Simulation summary

## CsRbOsO4 in C2
TM results
heat of formation: -1.31 eV per atom

## CmSe₂ in P4/nmm
MS-B86bl results
remark: doubtful: it includes the strain energy of another functional's geometry
heat of formation: -1.46 eV per atom

## ReCr₈ in I4/mmm
PET-OMat-S (machine-learned potential) results
heat of formation: 0.01 eV per atom

## Co₂Ag₃Ru₃ in Amm2
MACE-MPA-0 (machine-learned potential) results
remark: doubtful: it relaxed to a cell whose proportions differ from the given one's by over 8%
heat of formation: 0.45 eV per atom

## CaIn₂GeCl₆ in R3
DFT-r2SCAN results
heat of formation: -1.43 eV per atom

## Sb₂Au₂Sn in P3m1
DFT-r2SCAN results
heat of formation: 0.05 eV per atom

## Zr₂V₂C₃N in R3̄m
optB88-vdW results
remark: doubtful: it includes the strain energy of another functional's geometry
heat of formation: -0.96 eV per atom

## NbIrCoAl in P4₂/mmc
DFT-PBEsol results
heat of formation: -0.45 eV per atom

## Cd3Ga3Si2SbO14 in P321
DFT-r2SCAN results
heat of formation: -2.09 eV per atom

## cubic BN
DFT-PBEsol results
heat of formation: -1.39 eV per atom
experiment: formation enthalpy -266.8 kJ/mol (cubic (c-BN), 298 K, fluorine combustion calorimetry)

## Y4Pd2ZnGa in R-3m
DFT-r2SCAN results
heat of formation: -0.71 eV per atom

## C₅H₅NSe₃ in P1̄
rVV10 results
heat of formation: 0.14 eV per atom

## FeCoPtNi₅ in Pmm2
DFT-PBEsol results
heat of formation: -0.06 eV per atom

## Ta₂MoTe₆ in P6̄m2
rev-vdW-DF2 results
heat of formation: -0.27 eV per atom

## PdTe5 in C2/m
DFT-r2SCAN results
remark: doubtful: it relaxed to a cell whose proportions differ from the given one's by over 8%
heat of formation: -0.13 eV per atom

## Cd2PbSiBi4 in I-42m
DFT-r2SCAN results
heat of formation: 0.17 eV per atom

## Ba₃Ag₃Cd₂GaGe₆ in F222
SCAN+rVV10 results
remark: doubtful: it includes the strain energy of another functional's geometry
heat of formation: -0.43 eV per atom

## HfCoGe in Pnma
DFT-PBEsol results
heat of formation: -0.75 eV per atom

## rock-salt HfN
DFT-PBEsol results
heat of formation: -1.95 eV per atom
experiment: formation enthalpy -369.4 kJ/mol (NaCl type)

## Nb₃Co₃Pt₂ in Pmm2
DFT-r2SCAN results
remark: doubtful
heat of formation: -0.22 eV per atom

## Ac₂Lu₄O₈IBr in I4/mmm
DFT-PBEsol results
heat of formation: -3.15 eV per atom

## L12 FePd₃ in Pm3̄m
DFT (LDA) results
remark: doubtful: it includes the strain energy of another functional's geometry
heat of formation: -0.01 eV per atom
experiment: formation enthalpy -63.99 kJ/mol (high-temperature direct synthesis calorimetry)

## Pt3AuZn4 in P4/mmm
PET-OMAD-S (machine-learned potential) results
heat of formation: -0.49 eV per atom

## GaSeF in C2/m
vdW-DF-cx results
heat of formation: -1.47 eV per atom

## HgGaTe₂ in I4/mcm
MS-PBEl results
heat of formation: -0.09 eV per atom

## B₂Al₂NP₃ in P3m1
DFT-r2SCAN results
heat of formation: -0.54 eV per atom

## LaFCl₂ in R3m
r²SCAN+D3(BJ) results
heat of formation: -3.39 eV per atom

## BaAg₂SnSe₄ in P2
DFT-PBEsol results
heat of formation: -0.63 eV per atom

## Ba₂Fe₃O₅ in Immm
DFT-PBEsol results
heat of formation: -1.70 eV per atom

## LaCoNiAs₂ in P4/nmm
MACE-MPA-0 (machine-learned potential) results
heat of formation: -0.83 eV per atom

## KTl₃I₄ in Cmmm
DFT-HSE06 results
heat of formation: -1.02 eV per atom

## V₂Mn in I4/mmm
DFT-HSE06 results
remark: doubtful: it includes the strain energy of another functional's geometry
heat of formation: 0.24 eV per atom